1. Ba2TaTiO6 (space group P4/mmm): PBEsol energy of formation -3.18 eV per atom
2. MgCd$_{2}$S$_{3}$ (space group Pmn2$_{1}$, No. 31): PBEsol energy of formation -0.88 eV per atom
3. MoSi2-type Cr$_{2}$Al: LAK energy of formation 0.22 eV per atom [experiment: formation enthalpy -32.7 kJ/mol (C11)]
4. Cs$_{2}$AgAlH$_{6}$ (space group Fm-3m, No. 225): revTPSS energy of formation -0.10 eV per atom
5. zinc sulphide (space group P6$_{3}$mc, No. 186), started as P63mc (form 1): PBEsol (remark: doubtful: the k-mesh, or the interpolation on it, may be too coarse) energy of formation -0.82 eV per atom [experiment: ZnS (phase not stated): formation enthalpy -205.98 kJ/mol (298.15 K)]
6. Mo$_{3}$SnSe$_{8}$, sheet: r2SCAN (remark: doubtful: it includes the strain energy of another functional's geometry) energy of formation -0.39 eV per atom
7. Pb$_{2}$TiSnO$_{6}$ (space group P4/mmm, No. 123): r2SCAN energy of formation -2.07 eV per atom
8. Rb$_{4}$SnO$_{4}$ (space group P-1, No. 2): MACE-MPA-0 (machine-learned potential) energy of formation -1.59 eV per atom
9. PbMn4SeTe4 (space group R3m): PBEsol energy of formation 0.04 eV per atom
10. CoCrGe$_{2}$ (space group P2$_{1}$, No. 4): PBE energy of formation -0.06 eV per atom
11. InBAl$_{2}$N$_{4}$ (space group P3m1, No. 156): PBE energy of formation -0.56 eV per atom
12. In$_{6}$BAs$_{7}$ (space group R3m, No. 160): PET-MAD-S 1.6+D3(BJ) (machine-learned potential) energy of formation -0.17 eV per atom
13. iridium monosilicide (space group Pm-3m, No. 221): PBE energy of formation -0.19 eV per atom [experiment: IrSi (Pnma): formation enthalpy -129 kJ/mol]
14. Ti$_{3}$V$_{3}$Al$_{2}$C$_{4}$ (space group P-3m1, No. 164): PET-MAD-S 1.6 (machine-learned potential) energy of formation -0.78 eV per atom
15. CaHfH$_{6}$ (space group C2/m, No. 12): r2SCAN (remark: doubtful: it includes the strain energy of another functional's geometry) energy of formation -0.41 eV per atom
16. LuScO3 (space group P3m1): PBE energy of formation -3.52 eV per atom